We ran GGA-PBEsol on Sn_As (site 2 of 3) in Al₃In₂As₅ (space group Cm, monoclinic) (site fraction 1/15) and found that its calculated maximum gap around the Fermi energy is 0.460 eV and its calculated HOMO-LUMO gap is 0.000 eV. We ran r²SCAN on Li2InAlS4 (space group I-4) and found that its calculated maximum gap around the Fermi energy is 3.381 eV and its calculated HOMO-LUMO gap is 3.381 eV. When Se_S× (site 2 of 3) in PtSn₂S₃Se₃ (space group Cm, monoclinic) (simulation box of 36 atoms) is calculated with PBE0, the calculated maximum gap around the Fermi energy is 2.528 eV and the calculated HOMO-LUMO gap is 2.528 eV. We ran PBE+D4 on Oᵢ× in alpha-cristobalite SiO₂ (simulation box of 24 atoms) and found that its calculated maximum gap around the Fermi energy is 4.587 eV and its calculated HOMO-LUMO gap is 4.587 eV. In experiments on undoped SiO2 (amorphous), the band gap is 8.9 eV (approximate). When As_N (site 3 of 6) in AlGaN₂ (space group P1, triclinic) (site fraction 1/12) is calculated with WC, the calculated maximum gap around the Fermi energy is 1.276 eV and the calculated HOMO-LUMO gap is 1.276 eV. We ran HSE on a neutral O interstitial in LiCr3O8 (space group Pnnm) (48-atom cell) (remark: not the ground state) and found that its calculated maximum gap around the Fermi energy is 2.734 eV, its calculated HOMO-LUMO gap is 2.734 eV, its total spin moment m_s of the cell is 12 Bohr magnetons and its maximum local spin moment is 2.397 Bohr magnetons. When V_S× (site 1 of 2) in SnMg₂S₃ (space group Immm, orthorhombic) (simulation box of 30 atoms) is calculated with HSE, the calculated maximum gap around the Fermi energy is 0.891 eV and the calculated HOMO-LUMO gap is 0.891 eV. When Mg substituting for Tl in tetragonal TlInSe2 (space group I4/mcm) (12.5% Mg) is calculated with GGA-PBEsol, the calculated maximum gap around the Fermi energy is 0.891 eV and the calculated HOMO-LUMO gap is 0.000 eV. In the lab, undoped TlInSe2 (I4/mcm) shows a band gap of 1.2 eV (indirect). When V_O× (site 3 of 3) in thortveitite-type Sc₂Si₂O₇ (simulation box of 33 atoms) is calculated with GGA-PBE, the calculated maximum gap around the Fermi energy is 2.446 eV and the calculated HOMO-LUMO gap is 2.446 eV. When C_P (site 3 of 3) in Ga₂PAs (space group C2, monoclinic) (site fraction 1/9) is calculated with GGA-PBEsol, the calculated maximum gap around the Fermi energy is 0.681 eV and the calculated HOMO-LUMO gap is 0.000 eV. Experimentally, undoped Ga2PAs (alloy, F-43m) has a band gap of 2.0 eV (300 K). We ran GGA-PBE on Si₅P₆O₂₅ (space group R3̄, rhombohedral) and found that its calculated maximum gap around the Fermi energy is 5.614 eV and its calculated HOMO-LUMO gap is 5.614 eV. When Bi_Te in Ga₂In₂Se₃Te (space group P3m1, trigonal) (site fraction 1/4) is calculated with HSE03, the calculated maximum gap around the Fermi energy is 0.395 eV and the calculated HOMO-LUMO gap is 0.000 eV. When As substituting for P (next to 4 Ga) in In2Ga3P5 (space group Cm) (1 in 15) is calculated with PW91, the calculated maximum gap around the Fermi energy is 0.812 eV and the calculated HOMO-LUMO gap is 0.812 eV. Experimentally, Ga0.6In0.4P (alloy, F-43m) has an optical gap of 1.85 eV (continuous film 3-3.5 nm thick on GaP(111), made by In ion implantation and annealing, optical absorption edge extrapolation). When Li_Zn in ZnCdMg₂Te₄ (space group P3m1, trigonal) (site fraction 1/4) is calculated with GGA-PBE (remark: doubtful), the calculated maximum gap around the Fermi energy is 1.549 eV. When Br_Te in Mg₂STe (space group P3m1, trigonal) (25% Br-doped) is calculated with PBE+D3, the calculated maximum gap around the Fermi energy is 1.276 eV and the calculated HOMO-LUMO gap is 0.000 eV. We ran GGA-PBEsol on V_S× (site 2 of 4) in MoW₃S₈ (space group P6̄m2, hexagonal) (simulation box of 48 atoms) and found that its calculated maximum gap around the Fermi energy is 0.372 eV and its calculated HOMO-LUMO gap is 0.372 eV. Measurements on Mo0.25W0.75S2 (alloy, P63/mmc) find an optical gap of 1.9 eV (1 layer, reflectance contrast at room temperature). We ran r2SCAN+D3(BJ) on Al₂SeS (space group P6̄m2, hexagonal) and found that its calculated maximum gap around the Fermi energy is 1.601 eV and its calculated HOMO-LUMO gap is 1.601 eV. When Ge_Si× in SiGe (space group Imm2, orthorhombic) (-1.2% biaxial strain in the (110) plane, 32-atom supercell) is calculated with HSE06@PBE, the calculated maximum gap around the Fermi energy is 0.965 eV and the calculated HOMO-LUMO gap is 0.965 eV. Measurements on Si0.5Ge0.5 (alloy, amorphous) find an optical gap of 1.45 eV (film, hydrogenated a-Si,Ge:H, about 50 at.% Ge, glow discharge, Tauc plot). We ran LDA on Zn substituting for In in InOF (space group Fddd) (1 in 8) and found that its calculated maximum gap around the Fermi energy is 1.087 eV and its calculated HOMO-LUMO gap is 0.000 eV. We ran revPBE+D3(BJ) on V_O× (site 1 of 2) in AlGa₂InO₆ (space group R3, rhombohedral) (simulation box of 40 atoms) and found that its calculated maximum gap around the Fermi energy is 2.124 eV and its calculated HOMO-LUMO gap is 2.124 eV. We ran HSE on V_Ge× in SnMg₂GeO₆ (space group R3, rhombohedral) (simulation box of 40 atoms) and found that its calculated maximum gap around the Fermi energy is 2.148 eV, its calculated HOMO-LUMO gap is 0.000 eV, its total spin moment m_s of the cell is 4 Bohr magnetons and its maximum local spin moment is 0.626 Bohr magnetons. When HgCd₂Te₃ (space group I4̄m2, tetragonal) is calculated with HSE06@PBE, the calculated maximum gap around the Fermi energy is 0.900 eV and the calculated HOMO-LUMO gap is 0.900 eV. When Sn_As in LiAsF₆ (space group R3̄, rhombohedral) (site fraction 1/4) is calculated with LDA, the calculated maximum gap around the Fermi energy is 5.409 eV and the calculated HOMO-LUMO gap is 0.000 eV. We ran HSE on Ca_Y× in YCaNa₃Se₄ (space group P4̄3m, cubic) (simulation box of 36 atoms) and found that its calculated maximum gap around the Fermi energy is 3.189 eV, its calculated HOMO-LUMO gap is 0.062 eV, its total spin moment m_s of the cell is 1 Bohr magnetons and its maximum local spin moment is 0.096 Bohr magnetons.